Computed values

Within r2SCAN meta-GGA, In2Mn2O7 (Fd-3m) is found to have a mass per unit volume of 6.53 g/cm3, a formation energy with respect to competing phases of -15 meV per atom and a cohesion energy of 4.78 eV per atom. Na3Nb3O12B2 (Cc) (gap: G0W0, wavelength: 589, thickness: 500) was studied in r²SCAN with independent particles and G0W0's gap, at 589 nm, where its index of refraction at λ = 589 nm (if hν is below the direct bandgap) equals 1.97 and its birefringence at 589 nm (if below the direct band gap) equals 0.015. Within r²SCAN+rVV10, orthorhombic BiSbSe3 (Pnma) is found to have a formation energy of -0.4 eV per atom. AgAlSiO4 (R-3m) was studied in r²SCAN+rVV10, where its magnetic moment per atom equals 0.0 μ_B/atom. Within r2SCAN meta-GGA, Ca3Ni2Be2P4 (P-3m1) is found to have a mass per unit volume of 3.37 g/cm3, a cohesion energy of 4.28 eV per atom and a D(EF) of 0.31 per eV per atom. Fe2Ta3Si3C (P63/mcm) was studied in DFT (PBE), where its cell volume per atom equals 13 A^3/atom. Within PET-OMATPES, in a cluster expansion on structures that the potential relaxed and DFT didn't, D019 Fe3Ge (P63/mmc) is found to have a disordering temperature T_dis (MLIP-CE) of 1747 K, a T for full site disorder (MLIP-based CE) of 1848 K, an antisite concentration at 1000 K from a cluster expansion fitted to a machine-learned potential of 0.0 % and a chemical ordering energy from a cluster expansion fitted to a machine-learning potential of 121 meV per atom. Within r2SCAN meta-GGA, Mn3Ru3BAs2 (P-6) is found to have a mass per unit volume of 8.52 g/cm3, a formation energy with respect to competing phases of 107 meV per atom, a cohesion energy of 4.79 eV per atom and a D(EF) of 0.34 per eV per atom. Within r²SCAN+rVV10, MgRb2Cl4 (I4/mmm) is found to have a mass per unit volume of 2.84 g/cm3, a formation energy with respect to competing phases of -3 meV per atom and a cohesion energy of 3.56 eV per atom. SrEuNb2O6 (Fm-3m) was studied in r2SCAN meta-GGA, where its bulk modulus B0 equals 192 GPa. Within DFT (PBE), VBiO4 (Cc) is found to have a cell volume per atom of 17 A^3/atom. Experimentally, VBiO4 (Pbcn) has a volume of 13.51 Å³/atom (diffraction). TiZrO4 (P2/c) was studied in r²SCAN+rVV10, where its formation energy equals -3.6 eV per atom. Measurements on TiZrO4 (orthorhombic alpha-PbO2 type, disordered, Pbcn) find a formation enthalpy of -2015 kJ/mol (powder, 298 K, oxide-melt solution calorimetry with tabulated oxide enthalpies).